cubic double perovskite BiNaCs2F6 by DFT (PBE) => B$_0$ 29 GPa
NiIr$_2$ (space group P4/mmm, No. 123) by r2SCAN meta-GGA => density 18.73 g/cm³, cohesive energy E$_c$ 6.29 eV/atom, D(E$_F$) 1.00 per eV per atom
ZrTiO$_4$ (space group Cmcm, No. 63), nonmagnetic calculation by r2SCAN+U => density 4.07 g/cm³ [experiment: ZrTiO4 (orthorhombic, Pbcn): density = 5.06 g/cm³]
FeRuO$_4$ (space group Cmmm, No. 65) by r2SCAN meta-GGA => net magnetization 0.35 Bohr magnetons per atom
Pd$_2$CuSn (space group Pmma, No. 51) by r2SCAN meta-GGA => ΔH$_f$ -0.32 eV/atom
BaPbO$_2$ (space group Cc, No. 9) by r2SCAN+rVV10 => ΔH$_f$ -2.11 eV/atom
GeS2Br6F6 (space group P-3) by r2SCAN+D4 => ΔH$_f$ -1.07 eV/atom
Ni2CoF6 (space group P42/mnm) by r2SCAN meta-GGA => density 4.77 g/cm³, signed distance to the hull of all other phases (positive above) 0 meV/atom, cohesive energy E$_c$ 4.40 eV/atom
CdAl$_2$GeN$_4$ (space group Cmc2$_1$, No. 36) by r2SCAN meta-GGA => density 5.23 g/cm³, signed distance to the hull of all other phases (positive above) 79 meV/atom, cohesive energy E$_c$ 4.70 eV/atom
ZrMnAl (space group Amm2, No. 38) by r2SCAN meta-GGA => average volume per atom 17.3 Å³ per atom
cubic NaTaO$_3$ (space group Pm$\bar{3}$m, No. 221) by r2SCAN meta-GGA => average volume per atom 12.3 Å³ per atom [experiment: volume = 12.15 Å³/atom (diffraction)]
Ag$_3$BO$_3$-II (space group R$\bar{3}$c, No. 167) by r2SCAN meta-GGA => density 6.25 g/cm³, signed distance to the hull of all other phases (positive above) 38 meV/atom, cohesive energy E$_c$ 4.32 eV/atom
Mn$_3$IrH (space group Pmm2, No. 25) by r2SCAN meta-GGA => density 10.04 g/cm³, signed distance to the hull of all other phases (positive above) 73 meV/atom, cohesive energy E$_c$ 4.05 eV/atom, D(E$_F$) 0.16 per eV per atom
AcCuSn (space group P63/mmc) by r2SCAN meta-GGA => density 8.27 g/cm³, signed distance to the hull of all other phases (positive above) 14 meV/atom, cohesive energy E$_c$ 4.18 eV/atom, D(E$_F$) 0.39 per eV per atom
MgMnP2O6 (space group P312), start: r²SCAN by spin-polarised G0W0 from r2SCAN => energy of the lowest unoccupied d state above the CBM (G0W0 from r2SCAN) 0.00 eV
NaSH (space group R3m) by evGW0 from r2SCAN => smallest direct gap from eigenvalue self-consistent GW0 6.12 eV